LDA run on CaLaCu2Pb2 [P-3m1] finished: cell volume per atom = 22.8 Å^3/atom
PET-OMAD-S (machine-learned potential) run on BaMg2Si2O7 [C2/c] finished: cell volume per atom = 13.1 Å^3/atom [measured: volume = 13.19 Å³/atom (diffraction)]